DFT results

Within r2SCAN, AlInSb₂ in P3m1, trigonal (+1% uniaxial strain along [11-20]) is found to have a lattice constant a of 4.486 Å, a lattice constant c of 7.391 Å, a density of 4.934 g/cm³, a mean distance to the nearest neighbour of 2.720 Å, a shortest distance from In to its first shell of neighbours of 2.795 Å and a longest distance from In to its first shell of neighbours of 2.841 Å. Within r2SCAN, AsNb₂P₃Ta₂ in C2, monoclinic (-2% uniaxial strain along [100]) is found to have a lattice constant a of 4.659 Å, a lattice constant b of 11.61 Å, a lattice constant c of 4.754 Å, a density of 9.244 g/cm³, a mean distance to the nearest neighbour of 2.516 Å and a shortest distance from P to its first shell of neighbours of 2.500 Å. Within r2SCAN, CaO₉Sn₃Sr₂ in P4/mmm, tetragonal (at 4.5 GPa) is found to have a lattice constant a of 4.019 Å, a lattice constant c of 12.05 Å, a density of 6.103 g/cm³, a mean distance to the nearest neighbour of 2.171 Å and a mean distance from the Sn site to its 6 nearest neighbours of 2.009 Å. CIn₂S in P3m1, trigonal (+2% biaxial strain in the (0001) plane) was studied in PBEsol, where its lattice constant a equals 3.866 Å, its lattice constant c equals 6.558 Å, its density equals 5.355 g/cm³, its mean distance to the nearest neighbour equals 2.286 Å, its shortest distance from S to its first shell of neighbours equals 2.566 Å and its longest distance from S to its first shell of neighbours equals 2.741 Å. N₅Nb₂Ti₂V in R3m, rhombohedral (+0.5% biaxial strain in the (0001) plane) was studied in LDA, where its lattice constant a equals 2.992 Å, its lattice constant c equals 36.73 Å, its density equals 7.042 g/cm³, its mean distance to the nearest neighbour equals 2.096 Å, its shortest distance from V to its first shell of neighbours equals 2.051 Å and its longest distance from V to its first shell of neighbours equals 2.079 Å. Mo₃ReS₈ in P6̄m2, hexagonal (at 6 GPa) was studied in PBE+D3(BJ), where its lattice constant a equals 3.091 Å, its lattice constant c equals 22.91 Å, its density equals 6.397 g/cm³, its mean distance to the nearest neighbour equals 2.381 Å, its shortest distance from S to its first shell of neighbours equals 2.379 Å and its longest distance from S to its first shell of neighbours equals 2.385 Å. Mo₂Nb₂Se₅Te₃ in Pm, monoclinic (-1.6% uniaxial strain along [001]) was studied in PBE+D3(BJ), where its lattice constant a equals 5.954 Å, its lattice constant b equals 3.433 Å, its lattice constant c equals 12.82 Å, its density equals 7.321 g/cm³, its mean distance to the nearest neighbour equals 2.605 Å and its shortest distance from Mo to its first shell of neighbours equals 2.541 Å. Within PBEsol, FeTaO₄ (iron orthotantalate) in F222, orthorhombic (-1.6% uniaxial strain along [100]) is found to have a lattice constant a of 5.396 Å, a lattice constant b of 5.397 Å, a lattice constant c of 10.02 Å, a density of 6.848 g/cm³, a mean distance to the nearest neighbour of 1.954 Å and a shortest distance from Fe to its first shell of neighbours of 1.956 Å. Within rev-vdW-DF2, AgBiClN in R3m, rhombohedral (at 0.5 GPa) is found to have a lattice constant a of 3.625 Å, a lattice constant c of 20.44 Å, a density of 7.843 g/cm³, a mean distance to the nearest neighbour of 2.512 Å, a shortest distance from Cl to its first shell of neighbours of 2.703 Å and a longest distance from Cl to its first shell of neighbours of 2.703 Å. Within PBEsol, Pt2Ni2SiGe3 in Pm (-2% biaxial strain in the (001) plane) is found to have a lattice constant a of 5.330 Å, a lattice constant b of 3.486 Å, a lattice constant c of 6.086 Å, a density of 11.07 g/cm³, a mean distance to the nearest neighbour of 2.355 Å and a shortest distance from Ni to its first shell of neighbours of 2.256 Å. Within PBEsol, PbZrO2Se in P4/mmm is found to have a lattice constant a of 4.137 Å, a lattice constant c of 5.424 Å, a density of 7.323 g/cm³ and a mean distance to the nearest neighbour of 2.369 Å. alpha-stannous selenide was studied in rev-vdW-DF2, where its lattice constant a equals 11.72 Å, its lattice constant b equals 4.205 Å, its lattice constant c equals 4.443 Å, its density equals 5.995 g/cm³, its mean distance to the nearest neighbour equals 2.775 Å and its shortest distance from Se to its first shell of neighbours equals 2.775 Å. Experiment gives SnSe (Pnma) a = 11.5, b = 4.1, c = 4.4 Å (orthorhombic, Pnma setting, powder X-ray diffraction, on the paper's own axes) and a density of 6.174 g/cm³ (orthorhombic). In₂N₇Sc₅ in Immm, orthorhombic (Immm order with 48% unlike pairs) was studied in PBEsol, where its lattice constant a equals 3.212 Å, its lattice constant b equals 4.531 Å, its lattice constant c equals 22.32 Å, its density equals 5.648 g/cm³ and its mean distance to the nearest neighbour equals 2.230 Å. Within PBEsol, HfTiO₄ (hafnium titanate) in P4̄2₁m, tetragonal (+2.4% biaxial strain in the (001) plane) is found to have a lattice constant a of 4.824 Å, a lattice constant c of 6.077 Å, a density of 6.819 g/cm³, a mean distance to the nearest neighbour of 1.967 Å, a shortest distance from O to its first shell of neighbours of 1.921 Å and a longest distance from O to its first shell of neighbours of 2.106 Å. In experiments on unstrained HfTiO4 (Pbcn), the density is 7.21 g/cm³. Within PBE, AlGaIn₂O₆ in R3, rhombohedral is found to have a lattice constant a of 5.227 Å, a lattice constant c of 14.22 Å, a density of 6.251 g/cm³ and a mean distance to the nearest neighbour of 1.983 Å. GeO₆Ti₂ in C222, orthorhombic (+2.4% uniaxial strain along [100]) was studied in PBEsol, where its lattice constant a equals 5.795 Å, its lattice constant b equals 9.623 Å, its lattice constant c equals 6.100 Å, its density equals 2.581 g/cm³, its mean distance to the nearest neighbour equals 1.772 Å and its shortest distance from Ge to its first shell of neighbours equals 1.744 Å.